DFT results

hexagonal Na₃Sb, (0001) biaxial strain, ε = -2% | GW (G0W0 from PBE) | calculated band gap: 0.99 eV; vs expt.: Na3Sb (hexagonal, Na3As type, P63/mmc): band gap = 1.1 eV (n-type)
trigonal ordered AlP₀.₅As₀.₅ (space group #156), (112̄0) biaxial strain, ε = +2.4% | HSE06 hybrid DFT | calculated band gap: 2.13 eV
rock-salt BaSe (space group #225), at 4 gigapascals | HSE06@PBE | calculated band gap: 2.53 eV; vs expt.: BaSe (Fm-3m) at ambient pressure: band gap = 3.6 eV
Nowotny–Juza LiZnAs | HSE06@PBE | calculated band gap: 1.54 eV; vs expt.: band gap = 1.51 eV (300 K, optical absorption edge)